According to r2SCAN, the (110) face of InAuHf [I4/mmm, #139] (9.5 Å film) has a D(E) averaged from about 0.2 eV below to about 0.2 eV above EF of 0.450 states/eV per atom.
According to r2SCAN, Cu4MgCa2 [I4/mcm, #140] has a unit-cell parameter a of 7.464 Å, a cell length c of 10.29 Å, a density ρ of 4.156 g/cm³, a nearest-neighbor distance averaged over all atoms of 2.594 Å and a min. internuclear distance of 2.355 Å.
At the r2SCAN level, Pt-site Ag in Pd6PtCr [P4/mmm, #123] (1 in 4) (remark: doubtful) shows a total spin magnetic moment of the cell of 8.944 μB.
According to LDA, IrNi3CuAl5 [P4mm] has a D(E) averaged from about 0.2 eV below to about 0.2 eV above EF of 0.322 states/eV per atom.
According to r2SCAN+rVV10, vanadium-site Nb in VRb2As2 [Ibam, #72] (1 in 6) has a total spin magnetic moment of the cell of 6 μB and a largest local magnetic moment (spin contribution) of 1.567 μB.
According to r2SCAN+rVV10, the (110) face of SnNiMn [F-43m, #216] (8.2 Å film) has a D(E) averaged from about 0.2 eV below to about 0.2 eV above EF of 0.431 states/eV per atom and a largest local magnetic moment (spin contribution) of 4.105 μB.
At the HSE06 level, S-site As (site 1 of 2) in SnC2N2S2 [P-1, #2] (1 in 8) shows a calculated widest DOS gap near the Fermi level EF of 1.580 eV, a calculated ε(lowest unoccupied) − ε(highest occupied) of 0.994 eV, a total spin magnetic moment of the cell of 1 μB and a largest local magnetic moment (spin contribution) of 0.359 μB. Measurements on undoped SnC2N2S2 (P-1) find an optical gap of 3.37 eV (powder, diffuse reflectance).
According to PBEsol, O substituting for As in IrAsTe [P213] (1 in 8) (remark: doubtful: the moment doesn't fit the electron count, so bands are partly filled on this k-mesh) has a total spin magnetic moment of the cell of 0.555 μB and a largest local magnetic moment (spin contribution) of 0.093 μB.
At the r2SCAN level, the (100) face of Ni2CoMo [I4/mmm, #139] (5.2 Å film) (remark: doubtful: the cells may be in different spin or electronic states, so their differences needn't come from the stated change) shows an E_surf of 2.62 J m⁻².
At the PBEsol+D3(BJ) level, the (11-20) face of Sn2AuSb [R3m, #160] (4.1 Å film) shows a D(E) averaged from about 0.2 eV below to about 0.2 eV above EF of 0.465 states/eV per atom.
At the MACE-MPA-0 (machine-learned potential) level, SnTiCo2O6 [R3, #146] shows a G_Hill of 58.88 GPa, a Young's modulus (Voigt–Reuss–Hill average) of 157.7 GPa, a highest Gamma-point phonon wavenumber of the calculated cell of 632.0 cm⁻¹, a mixing energy relative to CoTiO3 and CoSnO3 in the R-3 structure of 27.34 meV per atom, a νH of 0.339 and a speed of sound (longitudinal, polycrystalline) of 6.569 km/s.
According to PBEsol, a neutral O monovacancy (next to 1 Ca, 1 In and 1 Os) in double perovskite InOsCa2O6 (40-atom cell, from the pure elements) (remark: not the ground state) has an E_form of 4.28 eV.
At the PBEsol level, Fe-site Hf in FeAl (iron monoaluminide) [Pm-3m, #221] (1 in 16) shows a D(E) averaged from about 0.4 eV below to about 0.4 eV above EF of 1.076 states/eV per atom, a spin polarisation near the Fermi level of -50.73 % and a largest local magnetic moment (spin contribution) of 0.603 μB.
According to HSE06, neutral interstitial Ga in GaSnCsF6 [P1, #1] (27-atom cell, from the pure elements) (remark: doubtful: it includes the strain energy of another functional's geometry) has an E_form of 2.07 eV.
According to r2SCAN, Ta substituting for Mg in MgO2 [Pa-3] (1 in 8) (remark: doubtful: two programs disagree under PBEsol) has a substitutional energy of -1.66 eV.
At the r2SCAN level, the (101) face of Al5Pt4Rh [P4/m, #83] (5.6 Å film) shows an E_surf of 1.58 J m⁻².
At the HSE06 level, the (11-20) surface of LuTlS2 [R-3m] (7.7 Å film) shows a VBM depth below vacuum of 5.29 eV.
At the r2SCAN level, the (100) surface of Sr3Al2Sn2 [Immm] (4.5 Å film) shows a D(E) averaged from about 0.2 eV below to about 0.2 eV above EF of 1.249 states/eV per atom.
According to MS-B86bl, ZrHfN2O [I4mm, #107] has a calculated band gap of 1.96 eV.
At the r2SCAN level, Au substituting for Ni in PtPd4Ni4 [I4/mmm] (1 in 12) shows a D(E) averaged from about 0.4 eV below to about 0.4 eV above EF of 0.907 states/eV per atom, a spin polarisation near the Fermi level of -67.05 %, a total spin magnetic moment of the cell of 15.67 μB and a largest local magnetic moment (spin contribution) of 1.088 μB.
According to r2SCAN, Hg-site Cd in HgK2GeI6 [R3, #146] (1 in 4) has a substitutional energy of -0.86 eV.
At the PBEsol+DMFT level, a neutral Li interstitial in HMnNiO3 [Cmc21] (24-atom cell) shows a maximum dynamically screened moment of a d shell in the paramagnetic state of 4.734 μB and a largest instantaneous d-shell magnetic moment of 4.759 μB.
According to HSE06, Sn substituting for Al in Nb2WAlC2 [P63mc] (1 in 8) has a D(E) averaged from about 0.4 eV below to about 0.4 eV above EF of 0.346 states/eV per atom.
At the HSEsol level, the (110) face of ZnNi5Sc4 [P4/mmm, #123] (6.6 Å film) (remark: doubtful: it includes the strain energy of another functional's geometry) shows an E_surf of 1.50 J m⁻².
According to PBEsol, Ta2CoNi5Al4 [I4/mmm] has an E_f of -0.51 eV atom⁻¹.
According to HSE06, As-site Se in Sc3AsTe3 [P21/m, #11] (1 in 4) has a substitutional energy of -0.61 eV.
At the LDA level, Te-site I (6-fold site) in Te4O9 [R-3, #148] (1 in 8) (remark: doubtful) shows a total spin magnetic moment of the cell of 0.462 μB and a largest local magnetic moment (spin contribution) of 0.058 μB.
At the MS-B86bl level, the (100) surface of CaRuRhAs2 [I-4m2] (4.1 Å film) (remark: doubtful) shows a D(E) averaged from about 0.2 eV below to about 0.2 eV above EF of 0.642 states/eV per atom.
At the r2SCAN-L level, Al2Ga2In2N3AsP2 [P1, #1] shows a D(E) averaged from about 0.4 eV below to about 0.4 eV above EF of 0.102 states/eV per atom.
At the EAM (force field) level, Cu3AgTi2 [P3m1, #156] (remark: without LO-TO splitting) shows a top zone-centre optical mode of 272 cm⁻¹.
According to HSE06, InZnNO [Pca21, #29] has a median of the optical transition energies of 6.695 eV.
At the HSE06 level, Nb8Ta3 [C2/m, #12] shows a D(E) averaged from about 0.4 eV below to about 0.4 eV above EF of 1.183 states/eV per atom.